{"compound": "Sc2Ni2Sn", "space_group": "P4/mbm", "system": "(100) surface, 3.5 Å film", "method": "PET-OMat-S (machine-learned potential)", "surface energy γ [J m-2]": 1.39}
{"compound": "Mo4TeS3Se4", "system": "sheet", "method": "r2SCAN", "mean nearest-neighbour distance [Å]": 2.471, "height difference Δz between the highest and lowest atoms [Å]": 3.597, "unit-cell edge length a [Å]": 6.579, "b-axis length [Å]": 11.40, "mean bond length at the S site for 3-fold coordination [Å]": 2.410, "mean bond length at the Te site for 3-fold coordination [Å]": 2.714}
{"compound": "Ni3Sn4", "space_group": "#12", "method": "PBE", "density of electronic states g(E) within roughly 0.2 eV on either side of the Fermi level [states/eV per atom]": 0.408}
{"compound": "CSi3", "space_group": "#156", "method": "GFN1-xTB (tight binding)", "volume per atom [A^3/atom]": 16.3}
{"compound": "InN2Sc", "space_group": "#166", "system": "(10-10) face, 4.7 Å slab", "method": "LDA", "remark": "doubtful: it includes the strain energy of another functional's geometry", "surface energy γ [J m-2]": 2.76}
{"compound": "AlGaIn2Sb4", "space_group": "#25", "method": "LDA", "K0 [GPa]": 51}
{"compound": "N2TaW", "space_group": "#25", "system": "Hf_Ta center, 1 out of 8", "method": "r2SCAN", "density of electronic states g(E) within roughly 0.4 eV on either side of the Fermi level [states/eV per atom]": 0.351}
{"compound": "γ-CuTi-type AgZr", "system": "(001) face, 13.1 Å slab", "method": "LDA", "density of electronic states g(E) within roughly 0.2 eV on either side of the Fermi level [states/eV per atom]": 0.990}
{"compound": "Rh3Si2", "space_group": "#164", "system": "Pt_Rh center (12-fold site), 1 out of 18", "method": "PET-OMat-S (machine-learned potential)", "ΔE_sub [eV]": 0.30}
{"compound": "indium monoantimonide-I", "system": "Ge_Sb center, 1 out of 16", "method": "PBE", "unit-cell edge length a [Å]": 6.612, "mean dopant–neighbour distance over the 4 closest atoms [Å]": 2.684, "ΔV/V (per-atom volumes) [%]": -1.285}
{"compound": "potassium iodide (KI)", "space_group": "#221", "system": "(110) face, 12.3 Å slab", "method": "PBE+SOC", "remark": "doubtful: it includes the strain energy of another functional's geometry", "surface energy γ [J m-2]": 0.17, "experiment": "KI (Fm-3m): surface energy = 0.139 J/m² ((001) face, extrapolated to 0 K, cleavage or contact angle)"}
{"compound": "NaSbSSe", "space_group": "R3m", "system": "(11-20) surface, 8.1 Å film", "method": "HSE06@PBE", "calculated smallest direct gap [eV]": 2.254}
{"compound": "dimolybdenum nitride (Mo2N)", "space_group": "#166", "system": "(11-20) face, 5.8 Å slab", "method": "PBEsol", "remark": "doubtful: it includes the strain energy of another functional's geometry", "surface energy γ [J m-2]": 2.93}
{"compound": "Hg2ZnTe3", "space_group": "Imm2", "method": "PET-OMat-S (machine-learned potential)", "volume per atom [A^3/atom]": 34.3}
{"compound": "orthorhombic perovskite sodium magnesium trifluoride", "method": "SevenNet-l3i5 (machine-learned potential)", "ΔHf [eV per atom]": -3.28, "experiment": "formation enthalpy = -1702 kJ/mol (powder, 298 K, precipitation calorimetry)"}
{"compound": "cubic gallium monophosphide", "system": "(110) face, 5.8 Å slab", "method": "MS2", "remark": "doubtful: it includes the strain energy of another functional's geometry", "surface energy γ [J m-2]": 0.93, "experiment": "surface energy = 1.5 J/m² (single crystal, (110) face, indentation bend fracture)"}
{"compound": "AsCe2N", "space_group": "#166", "system": "(11-20) face, 7.5 Å slab", "method": "PBEsol", "workfunction [eV]": 2.79}
{"compound": "SSb2SeTe", "space_group": "#160", "system": "S_Sb^{×} center (6-fold site), 35 atoms per supercell", "method": "PBE+D3(BJ)", "average outward relaxation of the first-neighbor shell around the defect [Å]": -0.017, "maximum host-atom displacement Δr_max [Å]": 0.216}
{"compound": "CdZn3S3Se", "space_group": "R3m", "system": "Sb substituting for Cd, 1 in 4", "method": "LDA", "net spin magnetisation per cell [μB]": 0.982, "maximum spin magnetic moment on a single atom [μB]": 0.496}
{"compound": "zirconium titanate (ZrTiO4)", "space_group": "#51", "system": "(100) face, 7.8 Å slab", "method": "LDA+U", "remark": "doubtful: it includes the strain energy of another functional's geometry", "surface energy γ [J m-2]": 1.09}
{"compound": "indium mononitride (InN)", "space_group": "#216", "system": "(110) face, 8.9 Å slab", "method": "AM05", "surface energy γ [J m-2]": 1.36}
{"compound": "GePt2Si", "system": "thin film exposing the (010) face, ~12 Å thick, indexed on the ordered crystal's axes, outermost Ge replaced by Pb", "method": "PBE", "density of electronic states g(E) within roughly 0.2 eV on either side of the Fermi level [states/eV per atom]": 0.397}
{"compound": "Cu3Zn2", "space_group": "Immm", "system": "(001) surface, 6.7 Å film", "method": "PBE", "mean nearest-neighbour distance [Å]": 2.528, "slab thickness between the outermost nuclei [Å]": 5.111, "minimum atomic pair distance r_min [Å]": 2.521}
{"compound": "Zn", "system": "(0001) film, about 7 Å thick, with Al for the outermost Zn", "method": "PBE", "density of electronic states g(E) within roughly 0.2 eV on either side of the Fermi level [states/eV per atom]": 0.495}